compound & symmetry & system & method & V/N [Å^3/atom] & measured \\
\hline
GdFeB4 & No. 55 & - & r²SCAN & 9.8 & - \\
BaHgO2 & No. 166 & - & r²SCAN & 23.9 & BaHgO2 (P6322): volume = 20.59 Å³/atom (diffraction) \\
inverse Heusler Mn2CoSi & F-43m & - & r²SCAN & 11.2 & - \\
orthorhombic ZnSnN2 & Pna21 & - & r²SCAN+rVV10 & 13.3 & - \\
Y3PSe2 & No. 71 & - & r²SCAN & 23.6 & - \\
CeCuIn & No. 189 & - & r²SCAN & 22.7 & - \\
MgAu2SnS4 & No. 81 & - & r²SCAN & 28.8 & - \\
BaSrMgWO6 & No. 129 & - & r²SCAN & 12.8 & - \\
FeCo6Ga5 & No. 65 & - & r²SCAN & 11.6 & - \\
defect chalcopyrite ZnGa2Se4 & I-4 & - & r²SCAN & 24.2 & - \\
SrZrTeO6 & P312 & - & r²SCAN & 14.8 & - \\
In2AsSe & P-3m1 & no spin & r²SCAN+rVV10 & 29.1 & - \\
NbVO5 & No. 62 & - & r²SCAN & 16.5 & - \\
Ti3VMo & P21/m & - & r²SCAN & 16.2 & - \\
TiCr2Ni9 & No. 139 & - & r²SCAN & 11.1 & - \\
Na3Au3As2 & No. 166 & - & r²SCAN+rVV10 & 22.4 & - \\
C14 TiZn2 & No. 194 & NSP calculation & r²SCAN & 14.6 & TiZn2 (P63/mmc): volume = 15.19 Å³/atom (diffraction) \\
NaNb6Se8 & No. 121 & - & r²SCAN & 20.4 & - \\
Ti6SiC4 & No. 63 & - & r²SCAN & 11.8 & - \\
Pb4SnSe5 & No. 166 & - & r²SCAN+rVV10 & 28.5 & - \\
Na3LaO3 & No. 221 & - & r²SCAN & 16.4 & - \\
BaSi4O9 & No. 188 & - & r²SCAN+rVV10 & 12.2 & - \\
ZrRh3Ge2 & No. 11 & - & r²SCAN & 15.4 & - \\
CsSb5Te8 & No. 12 & - & r²SCAN+rVV10 & 36.0 & - \\
inverse Heusler Mn2RuGa & - & - & r²SCAN & 13.9 & - \\
Al3VO6 & No. 146 & - & r²SCAN+U & 8.9 & - \\
C6F8 & No. 14 & - & r²SCAN+D4 & 12.3 & volume = 12.88 Å³/atom (100 K, diffraction) \\
MgAl2S4 & No. 227 & - & r²SCAN & 18.9 & MgAl2S4 (Pnma): volume = 19.10 Å³/atom (diffraction) \\
Co8N & No. 225 & - & r²SCAN & 10.2 & - \\
CuGaSnS4 & No. 82 & - & r²SCAN+rVV10 & 21.5 & - \\
Al2SbP & No. 115 & - & r²SCAN & 24.7 & - \\
Nb2Mn & No. 139 & - & r²SCAN & 15.6 & - \\